Simulation summary

formula; space group; case; method; remark; result; experiment
MgCd3Zn2O6; Cm, no. 8; -; TPSSh; -; computed minimum vertical band gap 1.199 eV; -
Fe2Pd3Au; P4/mmm, no. 123; spin-polarized, FM; PBEsol; -; magnetic moment per atom 1.1 μB per atom; -
CdHg3Te4; I-42m; -; r2SCAN; -; compression modulus 40 GPa; -
L21 TiCo2Al; -; ε_[001] = +2%, uniaxial; LDA+SOC; -; magnetic moment per atom 0.1 μB per atom; unstrained TiCo2Al (Fm-3m): saturation moment per atom = 0.185 μB
MgSc2SiO6; R-3, no. 148; -; HSE06; doubtful: it includes the strain energy of another functional's geometry; ΔH_f -3.2 eV/atom; -
Cu3AsSe4; Amm2, no. 38; -; PBEsol+D3(BJ); -; density of states within about 0.4 eV of the Fermi energy 0.555 states/eV per atom; -
MgHf4N5; I4/m, no. 87; ε_[001] = +0.75%, uniaxial; r2SCAN; -; "density of states within about 0.2 eV of the Fermi energy 0.201 states/eV per atom; elastic strain energy 0.988 meV/atom; σ (uniaxial, tension positive) 3.956 GPa"; -
hawleyite (CdS); -; [110], [001] shear strain component = +1.5%; LDA (VWN); -; average electron effective mass 0.09 m0; unstrained CdS (phase not stated): electron mass = 0.21 m_e (weighted average over directions)
HfTiPd4; P42/mmc, no. 131; -; r2SCAN; -; volume per atom 16 Å³ per atom; -
Cu2HfSSe2; C2/m, no. 12; ε_[010] = +1.2%, uniaxial; MACE-MPA-0 (machine-learned potential); -; "elastic strain energy 0.756 meV/atom; σ (uniaxial, tension positive) 0.975 GPa"; -
Co3Zn2Pb; P-3m1; -; optPBE-vdW; -; ΔH_f 0.2 eV/atom; -
Cs2Rb2Mg4Sb3As; I4mm; -; HSE06; -; ΔH_f -0.7 eV/atom; -